At the PBE+rVV10L level, Li6CTe (P-6m2) (remark: doubtful: it includes the strain energy of another functional's geometry) shows a heat of formation of -0.12 eV atom⁻¹.

At the r2SCAN level, molybdenum phosphide (MoP) (P6_3/mmc) (uniaxial strain ∥ [1-100]: -1.5%) shows a V/N of 14.3 Å3/atom. As measured, unstrained MoP (P-6m2) has a volume of 14.35 Å³/atom (diffraction).

At the PBE level, In2Ga3AsN4 (P1) (uniaxial strain ∥ [001]: +2.4%) (remark: doubtful: the gap is so narrow that the bands may be inverted) shows an average electron effective mass of 0.03 m0.

At the PBEsol level, copper indium diselenide (CuInSe2) (P3m1) (biaxially strained by +2% in the (0001) plane) shows an a-axis length of 4.149 Å, a unit cell dimension c of 6.639 Å, a density of 5.642 g/cm3, a mean nearest-neighbour distance of 2.471 Å, a minimum distance from Se to its nearest neighbors of 2.428 Å and a first-shell Se bond distance (max.) of 2.685 Å. Measurements on unstrained CuInSe2 (chalcopyrite, I-42d) find a density of 5.77 g/cm³.

According to GFN1-xTB (tight binding), ordered InP0.5As0.5 (Pmn2_1) (+2.25% shear deformation between [010] and [001]) has a strain energy of 0.687 meV atom⁻¹ and a shear stress τ of 0.352 GPa.

At the PBE+D3(BJ) level, CdI2-type nickel dioxide (biaxially strained by +0.75% in the (0001) plane) shows a lowest zone-center optical phonon frequency (negative if imaginary) of 475.9 1/cm.

At the MACE-MPA-0 (machine-learned potential) level, GaInAlN3 (Imm2) shows a lowest zone-center optical phonon frequency (negative if imaginary) of -168.8 1/cm.

According to r²SCAN+D3(BJ), H2SeO3 (P1) (under 6 GPa pressure) has a first-shell O bond distance (max.) of 1.683 Å and a volumetric strain of -16.00 %.

According to MACE-MPA-0 (machine-learned potential), theta-CuGa2 (biaxially strained by -0.75% in the (001) plane) has a lowest zone-center optical phonon frequency (negative if imaginary) of 72.08 1/cm.

According to HSE06@PBE, a sheet of GeTe (-1.5% biaxial strain in its plane) has a calculated direct band gap of 0.794 eV.

According to r2SCAN, Sc5InN6 (Cmmm) has a calculated energy band gap of 0.76 eV.

According to SevenNet-0 (machine-learned potential), AlH2F (P4/mmm) has a V/N of 11.0 Å3/atom.

At the GFN1-xTB (tight binding) level, Nb (Im-3m) shows a polycrystalline longitudinal sound velocity of 4.269 km s⁻¹, a v_t (polycrystal) of 2.090 km s⁻¹ and a Debye temperature Θ_D from the average sound velocity of 261.5 K. As measured, it has a longitudinal speed of sound of 5.07 km/s, a transverse speed of sound of 2.1 km/s (polycrystal, 293 K) and a Debye temperature of 275 K (bcc, 298 K).

At the PBE+D2 level, NbMo3S8 (P-6m2) shows a near-Fermi-level density of states (DOS, window half-width ≈ 0.4 eV) of 0.189 states/eV per atom.

According to PBE, MgZnSe2 (P3m1) has a lowest zone-center optical phonon frequency (negative if imaginary) of 52.75 1/cm, a mean electronic dielectric constant ε_∞ of 5.868 and an orientationally averaged refractive index in the long-wavelength limit of 2.422.

At the rVV10 level, KMg2Ga (F-43m) shows a near-Fermi-level density of states (DOS, window half-width ≈ 0.2 eV) of 0.577 states/eV per atom and an average Fermi velocity of 6.310 10⁵ m/s.